Computed values

Within PET-MAD-S 1.6 (machine-learned potential), GaLaRh (P4/nmm) is found to have a lowest ω_opt(Γ) (< 0 if imaginary) of 76.45 cm⁻¹.
Within GGA-PBEsol, Ge substituting for In (site 1 of 2) in In2Ga3Al3P8 (Pm) (1 in 4) is found to have a calculated widest DOS gap near the Fermi level EF of 0.638 eV and a calculated energy of the lowest unoccupied state relative to the highest occupied state of 0.000 eV.
Within DSH, Ag substituting for Ta in B-Ta2O5 (C2/c) (1 in 8) is found to have a calculated energy of the lowest unoccupied state relative to the highest occupied state of 2.537 eV.
Cd2S3Zn (Cm) was studied in HSE12, where its median optical transition energy E_med equals 7.457 eV.
Within GGA-PBEsol, a Si-for-Ga substitution in C2GaNb3 (P63/mmc) (substitution level 1/8) is found to have a ΔE_sub of 0.1 eV.
Within LAK, ordered ZrRhIn0.75Ga0.25 (Imm2) (remark: doubtful: it includes the strain energy of another functional's geometry) is found to have a mixing enthalpy with respect to P-6m2 ZrRhGa and P-6m2 ZrRhIn of 5.194 meV atom⁻¹.
The (100) surface plane of AuIn8 (I4/mmm) (9.8 Å thick layer) was studied in MS-B86bl, where its DOS within ~0.2 eV of EF equals 0.356 states/eV per atom.
Cr substituting for Pb in alpha-PbO (P4/nmm) (1 in 16) was studied in DFT-LDA (remark: doubtful: differences from other cells or methods may come from unequal k-meshes, smearings or other settings), where its largest on-site spin moment equals 3.357 Bohr magnetons.
A S-for-O substitution in barium tungstate (C2/c) (substitution level 1/16) was studied in HSE, where its calculated widest DOS gap near the Fermi level EF equals 4.749 eV and its calculated energy of the lowest unoccupied state relative to the highest occupied state equals 4.749 eV.
A substitutional Si atom (site 1 of 2) in 4H hexagonal silver (substitution level 1/36) was studied in r²SCAN, where its lattice parameter a equals 2.902 angstrom, its c lattice constant equals 9.445 angstrom, its average distance from the dopant site to its 12 nearest neighbors equals 2.877 angstrom and its lattice volume change on a per-atom basis equals -0.572 %.
Within N12, the (010) surface plane of BaCo2Ga5 (Immm) (17.2 Å thick layer) (remark: doubtful: it includes the strain energy of another functional's geometry) is found to have a surface energy γ of 1.1 J m-2.
Within GGA-PBEsol, O4SeTe (C2221) is found to have a calculated bandgap energy of 2.8 eV.
Within HSE, a K-for-Ca substitution (site 1 of 2) in calcium orthovanadate (C2/m) (8.33% K doping) (remark: doubtful) is found to have a net μ_spin per cell of 0.999 Bohr magnetons.
Within r2SCAN+SOC, a Cd-for-Ag substitution in ordered Sr0.75Ca0.25Ag (P4/mmm) (substitution level 1/16) (remark: doubtful: it includes the strain energy of another functional's geometry) is found to have a ΔE_sub of -0.1 eV.
A Cu-for-Sn substitution (site 2 of 2) in Sb2Se6Sn3 (P-31m) (substitution level 1/9) was studied in PET-OMat-S (machine-learned potential), where its ΔE_sub equals 1.1 eV.
Within PET-OMAD-S (machine-learned potential), Mo6Nb2W (C2/m) is found to have a compression modulus of 241 GPa.
Within SevenNet-0 (machine-learned potential), an Ir-for-Ru substitution in Ca2La2Ru (P2/m) (substitution level 1/6) is found to have a ΔE_sub of -0.8 eV.
Within HSE, the (100) surface of ZrPd2Cu (Pmmn) (9.1 Å film) (remark: doubtful: it includes the strain energy of another functional's geometry) is found to have a surface energy γ of 1.6 J m-2.
Within GGA-PBEsol, tantalum digermanide (P3212) (remark: doubtful: the average over energy may be far from the value at the Fermi level itself, and can even change the other way) is found to have a DOS within ~0.4 eV of EF of 0.320 states/eV per atom.
Within r²SCAN, Ag3Te (P63/mmc) is found to have a DOS within ~0.2 eV of EF of 0.149 states/eV per atom.
The (110) surface of Bi4S3Se3 (Pmc21) (7.8 Å film) was studied in GGA-PBEsol, where its ionization potential equals 5.4 eV.
Within HISS, the (100) surface of RbBi2Br7 (P-1) (14.7 Å film) is found to have an ionization potential of 7.5 eV.
A Pt-for-Li substitution in trirutile lithium hexafluorogermanate (substitution level 1/8) was studied in GW (G0W0 from r2SCAN), where its calculated widest DOS gap near the Fermi level EF equals 4.067 eV and its calculated energy of the lowest unoccupied state relative to the highest occupied state equals 4.067 eV.
Within HSE, the (010) surface plane of Sn2Ta (Fddd) (9.8 Å thick layer) is found to have a DOS within ~0.2 eV of EF of 0.454 states/eV per atom.
The (110) surface plane of Ni2ScZr (Fm-3m) (8.9 Å thick layer) was studied in GGA-PBEsol, where its calculated bandgap energy equals 0.0 eV.
Bi2NaO6Ru (P21/c) was studied in HSE (remark: not the ground state), where its lattice parameter a equals 5.440 angstrom, its unit-cell edge length b equals 6.232 angstrom, its c lattice constant equals 9.759 angstrom, its density equals 7.710 g/cm^3, its nearest-neighbor distance averaged over all atoms equals 2.042 angstrom and its lattice parameter β (conventional cell) equals 123.8 deg.
Within GGA-PBEsol, BaLu2NiO5 (Immm) (remark: doubtful) is found to have a volume per atom of 13 Å^3/atom. In experiments on BaLu2NiO5 (Pnma), the volume is 13.13 Å³/atom (diffraction).
Within GGA-PBEsol, a neutral vacancy on the Pt sublattice (next to 1 P) in PPt6Y2 (C2/m) (calculated in a cell of 36 atoms) is found to have a DOS within ~0.4 eV of EF of 0.407 states/eV per atom.
An As-for-S substitution (site 3 of 4) in ordered SnS1.6Se0.4 (P-3m1) (substitution level 1/24) was studied in DFT-LDA, where its calculated energy of the lowest unoccupied state relative to the highest occupied state equals 0.000 eV.
Within rVV10, an atomically thin sheet of Br2NbS2 (C2/m) (3-layer) is found to have a CBM depth below vacuum of 4.3 eV.
Co3Cu2Ni2 (R3m) was studied in MS-PBEl, where its DOS within ~0.4 eV of EF equals 0.793 states/eV per atom, its spin polarisation of the electronic states near the Fermi level equals -61.81 % and its largest on-site spin moment equals 1.859 Bohr magnetons.
Within WC, InLa6Pb2 (P-62m) is found to have a DOS within ~0.4 eV of EF of 1.416 states/eV per atom.